Calculated properties

compound & space group & experiment & theory & result \\
\hline
MgLiBS$_{3}$ & Cc & - & HSEsol & computed least direct gap 3.74 eV; density 2.02 g/cm³; energy above competing phases 112 meV/atom \\
strontium amide (Sr(NH$_{2}$)$_{2}$) & P2$_{1}$/c & - & r2SCAN+rVV10 & computed least direct gap 2.93 eV \\
InZnCsAs$_{2}$ & I-4m2 & - & HSE06+D3 & computed least direct gap 0.83 eV; density 5.79 g/cm³; energy above competing phases -21 meV/atom \\
Al$_{2}$ZnGeSb$_{4}$ & P222$_{1}$ & - & hybrid DFT (HSE06) & computed least direct gap 0.72 eV \\
CuGaSi2P4 & I-42m & - & HSE06+D3 & computed least direct gap 1.26 eV; computed band gap with spin-orbit coupling 1.17 eV; density 3.65 g/cm³; energy above competing phases 36 meV/atom \\
CdZnP4 & C2221 & - & HSEsol & computed least direct gap 0.51 eV; computed band gap with spin-orbit coupling 0.22 eV; density 4.55 g/cm³; energy above competing phases 166 meV/atom \\
silver aluminum disulfide (AgAlS$_{2}$) & R3m & AgAlS2 (I-42d): band gap = 3.13 eV (single crystal, room-temperature gap) & hybrid DFT (HSE06) & computed least direct gap 2.82 eV \\
barium diselenide (BaSe$_{2}$) & I4/mcm & - & hybrid DFT (HSE06) & computed least direct gap 2.35 eV \\
zinc metagermanate ilmenite & - & - & DFT (r2SCAN) & computed least direct gap 3.36 eV \\
MoLiO$_{2}$ & P-1 & - & hybrid DFT (HSE06) & computed least direct gap 2.05 eV; energy above competing phases -15 meV/atom \\
MgPb$_{4}$SeS$_{4}$ & P3m1 & - & hybrid DFT (HSE06) & computed least direct gap 1.46 eV; computed band gap with spin-orbit coupling 1.05 eV \\
barium polonide (BaPo) & Fm-3m & density = 6.3 g/cm³ (halite type) & hybrid DFT (HSE06) & computed least direct gap 2.58 eV; computed band gap with spin-orbit coupling 1.29 eV; density 6.19 g/cm³; energy above competing phases -269 meV/atom \\